Volume, by material and method

C6H4Cu2N2S2 (Ama2). In the lab it is 12.71 Å³/atom (293 K, diffraction). Calculations give 12.1 Å³/atom with r2SCAN+rVV10.

rhombohedral K2LiAlF6 (R-3m). Measurements give 12.56 Å³/atom (diffraction). Calculations give 12.11 Å³/atom with r2SCAN+rVV10 and 12.36 Å³/atom with r2SCAN.

Na3MoO3F3 (R3). Measurements give 13.31 Å³/atom (diffraction). Calculations give 13.44 Å³/atom with HSE06, 13.12 Å³/atom with r2SCAN and 13.91 Å³/atom with PBE.

full-Heusler Ni2ZrSn. Measurements give 15.45 Å³/atom (diffraction) and 15.38 Å³/atom (diffraction). Calculations give 15.29 Å³/atom with HSE06, 15.28 Å³/atom with PBE0 and 15.74 Å³/atom with PBE.

nitratine (NaNO3) (R-3c). In the lab it is 12.48 Å³/atom (293 K, diffraction), 12.69 Å³/atom (diffraction) and 12.50 Å³/atom (diffraction). Calculations give 14.38 Å³/atom with RPBE, 12.18 Å³/atom with r2SCAN and 13.11 Å³/atom with PBE.

C3H3N3S3 (P-1). Experiment gives 13.68 Å³/atom (diffraction). Calculations give 13.25 Å³/atom with r2SCAN+rVV10.

C20H14F4I2N4O2 (P-1). Experiment gives 11.90 Å³/atom (150 K, diffraction). Calculations give 11.35 Å³/atom with r2SCAN+rVV10.

12H-Na2Ba6Ru2V2O17. Experiment gives 15.14 Å³/atom (diffraction). Calculations give 15.16 Å³/atom with r2SCAN.

DyRh3Si2 (P6/mmm). Experiment gives 15.38 Å³/atom (diffraction). Calculations give 15.81 Å³/atom with r2SCAN.

CeCo4B4 (P42/nmc). Experiment gives 10.13 Å³/atom (diffraction) and 10.04 Å³/atom (diffraction). Calculations give 9.93 Å³/atom with PBE and 9.87 Å³/atom with r2SCAN.

wulfenite (PbMoO4) (I41/a). Experiment gives 14.90 Å³/atom (diffraction). Calculations give 14.96 Å³/atom with r2SCAN, 15.13 Å³/atom with PBE0 and 15.16 Å³/atom with HSE06.

LuPd3B (Pm-3m). Measurements give 13.68 Å³/atom (diffraction). Calculations give 15.13 Å³/atom with PBEsol, 15.64 Å³/atom with PET-OMat-S (machine-learned potential) and 15.47 Å³/atom with HSE06.

hexagonal BaVS3 (P63/mmc). In the lab it is 21.97 Å³/atom (diffraction) and 22.06 Å³/atom (diffraction). Calculations give 22.44 Å³/atom with PET-OMat-S (machine-learned potential), 22.35 Å³/atom with PBE and 22.43 Å³/atom with r2SCAN.

meisserite (Na5UO2(HSO4)(SO4)3·H2O). Experiment gives 12.53 Å³/atom (293 K, diffraction). Calculations give 12.03 Å³/atom with r2SCAN+rVV10 and 12.37 Å³/atom with r2SCAN.

Rb2SiO3 (P21/c). In the lab it is 19.01 Å³/atom (diffraction). Calculations give 18.79 Å³/atom with r2SCAN.

olivine Mn2GeS4. In the lab it is 20.55 Å³/atom (diffraction). Calculations give 19.92 Å³/atom with r2SCAN+rVV10 and 20.24 Å³/atom with r2SCAN.